Calculated properties

delafossite CuGaO₂; r2SCAN+rVV10; net spin moment 0.00 μB per atom
Ca2Bi2O7 (Pnma); DFT-r2SCAN (remark: no self-trapped carrier was found); stabilization energy due to electron self-trapping 0.00 eV
Pb₃ZrTi₂O₉ (lead zirconium titanium oxide) (Pmm2, no. 25); DFT-HSE06; computed smallest direct gap 3.63 eV; computed SOC-corrected band gap 3.24 eV
CdIn4Sb4S (R3m); the study of doping limits (r2SCAN+rVV10, against HSE06's band edges); n-type doping limit below the conduction band minimum -0.17 eV; E_F − E_V at the p-type doping limit -0.33 eV
Li2WSiN4 (I-42m); r2SCAN+rVV10; net spin moment 0.00 μB per atom
Cs2(SH)(SeH) (P42/m); DFT-HSE06; computed smallest direct gap 4.27 eV; computed SOC-corrected band gap 4.24 eV
intermetallic BaPtAu₂Ga₄ (P4/mmm, no. 123); DFT-PBEsol; density 10.22 g/cm^3; DOS at E_F 0.41 per eV per atom
intermetallic TiPt₆Zn (P4/mmm, no. 123); DFT-r2SCAN; density 17.91 g/cm^3; signed distance to the hull of all other phases (positive above) -16 meV per atom; cohesive energy E_c 5.73 eV/atom; DOS at E_F 0.66 per eV per atom
Bi3Se2S2 (C2/m), (111) surface; DFT-r2SCAN (remark: on the BiSeS side of (111), O nearest to Bi, H to S); DFT-r2SCAN reaction barrier for H₂O dissociation starting from the free molecule and clean surface 0.17 eV
Ga₇AlP₈ (gallium aluminum phosphide) (F4̄3m, no. 216); r2SCAN+rVV10; K_0 90 GPa
BaTi₁₆N₂₀ (barium titanium nitride) (R3̄m, no. 166); DFT-r2SCAN; weighted surface energy of the Wulff shape 0.95 J m⁻²; Wulff shape elongation 1
Li₈PbHg₄Sn₃Te₁₆ (P4̄, no. 81); DFT-HSE06; computed E_gap 0.98 eV
Fe3C (P6322), (10-11) surface; RPBE; RPBE adsorption energy of N -0.60 eV
BiRuO3(SeO4) (P-3); r2SCAN+rVV10; K_0 56 GPa
Hf3Ge2Nb2N4 (P-6m2); DFT-r2SCAN; cell volume per atom 13.2 A^3/atom
Sr₂Th₃CSb₃ (P6₃/mcm, no. 193); DFT-r2SCAN; cell volume per atom 28.3 A^3/atom
intermetallic Hf₃Os₄Ga₂ (I4/mmm, no. 139), reaction: uptake_O2; the RPA on a reaction (on r2SCAN's orbitals); RPA-calculated energy liberated on incorporation of O₂ 9.89 eV per molecule
CeYN₂ (cerium yttrium nitride) (R3̄m, no. 166); DFT-r2SCAN; cell volume per atom 15.5 A^3/atom
BeAl2O4 (Pmma); DFT-HSE06; computed smallest direct gap 6.72 eV; vs experimental value: BeAl2O4 (Pnma): band gap = 9.0 eV (single crystal, 300 K, estimate from VUV reflection and luminescence excitation spectra)
Ag₁₂Cd₅AlSn₅MoTe₁₂Se₁₂ (C2, no. 5); DFT-HSE06; computed E_gap 0.59 eV
NiTi(PO₄)₂ (P2₁/m, no. 11), element: Li; derived from the filling of voids (a learned potential's choice of filling); gravimetric capacity when filled with Li 45 mAh/g
BAs (P6₃mc, no. 186); HSE06+D3; net spin moment 0.00 μB per atom
intermetallic Au₂In (I4/mmm, no. 139); DFT-r2SCAN; cell volume per atom 19.4 A^3/atom
CsAgHg₂Si₂Te₆ (P1̄, no. 2); r2SCAN+rVV10; K_0 15 GPa
Ga₂S₃ (gallium sulfide) (P6₃cm, no. 185), P at the S position (P_S); the study of a defect (r2SCAN, against HSE06's band edges); defect formation energy at mid-gap under the most favorable growth conditions 0.87 eV
NaCu₃Re₄O₁₂ (sodium copper rhenium oxide) (Im3̄, no. 204); DFT-r2SCAN; cell volume per atom 10.4 A^3/atom
Li₃VSe₄ (lithium vanadium selenide) (I4̄2m, no. 121); r2SCAN+rVV10; density 3.43 g/cm^3; signed distance to the hull of all other phases (positive above) 74 meV per atom; cohesive energy E_c 3.63 eV/atom
Ca₃Cd(O₂)₄ (P2, no. 3); DFT-r2SCAN; computed E_gap 3.15 eV
Ba₂₀OTe₁₉ (P1̄, no. 2); r2SCAN+rVV10; signed distance to the hull of all other phases (positive above) 41 meV per atom
Zn₃WO₆ (zinc tungsten oxide) (C2/c, no. 15); DFT-HSE06; computed E_gap 4.08 eV
SrSn₄As₅ (strontium tin arsenide) (I4/m, no. 87); DFT-r2SCAN; formation energy from the elements -0.25 eV/atom
Pr3Ag3Sb4 (I-43d); DFT-HSE06 (remark: 4f levels left out); computed E_gap 0.75 eV